With DFT-PBE, we obtain for the (11$\bar{2}$0) facet of Al1 Ga1 P2 (R3m) (5.8 Å film) an EA of 5.11 eV. Calculations on an isolated sheet of platinum ditelluride with HSE06@PBE yield an EA of 3.92 eV. With DFT-PBE, we obtain for the (010) facet of Nb1 O8 Sc2 Ta1 (Cmmm) (10.4 Å film) an EA of 5.03 eV. Calculations on the (001) facet of In1 N3 Sc2 (Immm) (9.6 Å film) with DFT (LDA) yield an EA of 3.46 eV. Calculations on the (11$\bar{2}$0) facet of Al3 In1 P4 (P3m1) (7.9 Å film) with DFT-PBE yield an EA of 3.79 eV. With DFT-PBEsol, we obtain for the (11$\bar{2}$0) facet of Al1 In2 N1 P2 (P3m1) (7.7 Å film) an EA of 4.45 eV. Calculations on an isolated sheet of alpha-germanium selenide (Pnma) (3 layers) with DFT-PBEsol yield an EA of 3.71 eV. When GeSe (Pnma) is measured, the electron affinity is 4.27 eV (ionisation energy less the band gap). Calculations on the (11$\bar{2}$0) facet of Ba1 O6 Sb1 Ta1 (P312) (10.7 Å film) with DFT-PBE yield an EA of 4.60 eV. Calculations on the (11-20) surface of Li2TaNbO6 (R-3) (7.8 Å film) with HSE06@PBE yield an EA of 3.48 eV. Calculations on the (11$\bar{2}$0) facet of S1 Sn2 Te1 (R$\bar{3}$m) (8.5 Å film) with DFT-PBEsol yield an EA of 3.91 eV. With DFT-PBE, we obtain for the (010) facet of γ-alane (11.0 Å film) an EA of 3.36 eV. Calculations on the (11$\bar{2}$0) facet of Cd1 S4 Se1 Zn4 (R3m) (7.9 Å film) with DFT-PBEsol yield an EA of 3.81 eV. With PBE0@PBE, we obtain for the (110) facet of La1 N1 O4 (I4$_1$/amd) (5.0 Å film) an EA of 2.22 eV. With DFT-r2SCAN, we obtain for the (001) facet of wolframite-type indium tantalate (10.4 Å film) an EA of 3.69 eV. With DFT-HSE06, we obtain for the (100) facet of B2 Te5 (I4/m) (11.5 Å film) an EA of 4.34 eV. Calculations on the (110) surface of Cs2NaInCl6 (Fm-3m) (7.4 Å film) with HSE06@PBE yield an EA of 3.25 eV. With PBEsol+D3(BJ), we obtain for an isolated sheet of 4H-tin disulfide (3 layers) an EA of 5.45 eV. In experiments on SnS2 (P-3m1), the electron affinity is 4.16 eV (single crystal, 300 K, slight surface contamination, possible band bending, XPS and IPES). Calculations on the (11$\bar{2}$0) facet of Al2 Ga1 P3 (P3m1) (7.7 Å film) with PBE0@PBE yield an EA of 3.79 eV. With PBE+D3(BJ), we obtain for the (10$\bar{1}$0) facet of Ca1 Mg1 O2 (R$\bar{3}$m) (5.5 Å film) an EA of 2.30 eV. Calculations on the (010) facet of Al1 In1 N5 Sc3 (Imm2) (9.0 Å film) with DFT-HSE06 yield an EA of 2.45 eV. With HSE06@PBE, we obtain for the (010) facet of Ga1 In2 P3 (Imm2) (6.1 Å film) an EA of 4.19 eV. Calculations on an isolated sheet of S4 Se2 W3 (Cm) (1 layer) with PBE+D3(BJ) (remark: doubtful) yield an EA of 3.85 eV. Calculations on the (10$\bar{1}$0) facet of α-sodium disulfide (17.6 Å film) with DFT-PBE yield an EA of 3.37 eV. Calculations on a sheet of BiSbSeTe2 (R3m) (3 layers) with optB88-vdW (remark: doubtful) yield an EA of 4.78 eV. Calculations on the (0001) facet of corundum-type indium(III) oxide (R$\bar{3}$c) (4.8 Å film) with r2SCAN+D4 yield an EA of 3.99 eV. Experiment gives In2O3 (Ia-3) an electron affinity of 4.5 eV. With DFT-r2SCAN, we obtain for an isolated sheet of I1 In2 Sb1 (P6$_3$mc) (3 layers) (remark: doubtful) an EA of 3.77 eV. With RPBE+D3(BJ), we obtain for an isolated sheet of tetradymite-type Sb$_2$SeTe$_2$ (R$\bar{3}$m) (2 layers) an EA of 4.25 eV. With DFT (LDA), we obtain for the (11-20) surface of ZnSiN2 (R3m) (4.6 Å film) an EA of 4.68 eV. With DFT (LDA), we obtain for neutral antisite S on the Zr sublattice in a sheet of zirconium disulfide (36-atom cell) (remark: doubtful) an EA of 5.34 eV. Calculations on an isolated sheet of Bi4 S3 Te3 with LAK yield an EA of 4.78 eV. Calculations on the (0001) facet of corundum-type gallium(III) oxide (9.0 Å film) with HSE06@PBE yield an EA of 3.64 eV. In the lab, Ga2O3 (C2/m) shows an electron affinity of 4 eV. Calculations on a sheet of PAsO4 (Pnma) (1 layer) with rev-vdW-DF2 yield an EA of 4.61 eV.